compound; space group; case; functional; average volume per atom [Å³/atom]; experiment
TiPt2; Immm; -; r2SCAN meta-GGA; 15.2; -
YMnW2O8; P2; -; r2SCAN+U; 11.9; -
petzite (Ag3AuTe2); -; -; r2SCAN+rVV10; 23.2; volume 23.37 Å³/atom (diffraction)
Zr4AsTe5; C2/m; -; r2SCAN+rVV10; 27.2; -
TiGe53; F-43m; -; r2SCAN meta-GGA; 23.0; -
cadmium metagermanate ilmenite; -; -; r2SCAN meta-GGA; 11.3; CdGeO3 (C2/c): volume 12.98 Å³/atom (diffraction)
Mg4In; P2_1/m; -; r2SCAN meta-GGA; 22.4; -
Sc4BSe3; Cmmm; -; r2SCAN meta-GGA; 19.1; -
TaBe12; I4/mmm; -; r2SCAN meta-GGA; 8.6; -
Ti2Ta2In; I4/mmm; -; r2SCAN meta-GGA; 18.2; -
hexagonal bismuth orthophosphate; P3_121; -; r2SCAN+rVV10; 15.0; volume 15.08 Å³/atom (diffraction)
B4 magnesium monosulfide; -; -; r2SCAN+rVV10; 22.4; MgS (Fm-3m): volume 17.61 Å³/atom (diffraction)
CaPb3Te4; R-3m; -; r2SCAN+rVV10; 33.8; -
Na2ZnPtO4; P2/m; -; HSE06 hybrid DFT; 11.0; -
PrCuGa2; Cmmm; -; r2SCAN meta-GGA; 19.7; -
ZrNbSb; I4/mmm; -; DFT (PBEsol); 20.6; -
BaAg2In2; Pnma; -; r2SCAN meta-GGA; 26.8; -
Tb2Sc3Si4; P21/c; -; r2SCAN meta-GGA; 20.4; -
orthorhombic lithium copper vanadate; -; -; r2SCAN meta-GGA; 10.1; volume 10.26 Å³/atom (diffraction)
Ti3CrCo2; P-3m1; no spin; r2SCAN+rVV10; 12.9; -
CsLa3O5; Pnma; -; HSEsol; 20.8; -
Gd2Ni3; Cmce; -; r2SCAN meta-GGA; 17.5; -
CdAl2O4; R3m; -; r2SCAN meta-GGA; 10.8; -
CaCu2Si2; I4/mmm; -; r2SCAN meta-GGA; 16.1; volume 16.32 Å³/atom (diffraction)